| Compound | Symmetry | System | Functional | Cell volume per atom [Å^3/atom] | measured |
|---|---|---|---|---|---|
| Ca2RuNbO6 | P4/mmm | - | MACE-MPA-0 (machine-learned potential) | 13 | - |
| tetragonal GeAs2S2Te2 | I-4m2 | - | DFT (r2SCAN) | 25 | - |
| tetragonal tungsten trisulfide (WS3) | P-421m | - | PBE+D3(BJ) | 30 | - |
| Ti3VSi8 | C222 | - | DFT-PBEsol | 13 | - |
| SnGe | Imm2 | +1% biaxial strain in the (001) plane | DFT-PBE | 30 | - |
| trigonal MgZn5O6 | P-3m1 | -3% strain applied along the [11-20] axis | rigid-ion Morse (force field) | 9 | - |
| trigonal Pb2SnSe3 | P-3m1 | - | DFT (r2SCAN) | 29 | - |
| rhombohedral ordered CdS0.5Te0.5 | R3m | +1% strain applied along the [1-100] axis | DFT-PBEsol | 29 | - |
| orthorhombic CdZn4SSe4 | Imm2 | - | Stillinger-Weber (force field) | 23 | - |
| 14H-silicon carbide | - | (10-10) biaxial strain, ε = -1.5% | GFN1-xTB (tight binding) | 11 | unstrained SiC (P3m1): volume 10.35 Å³/atom (diffraction) |
| rhombohedral CdZn4S3Se2 | R3m | - | r2SCAN+D4 | 22 | - |
| MnP-type nickel monosilicide | Pnma | (001) biaxial strain, ε = +0.8% | DFT-PBEsol | 12 | unstrained NiSi (Pnma): volume 12.15 Å³/atom (diffraction) |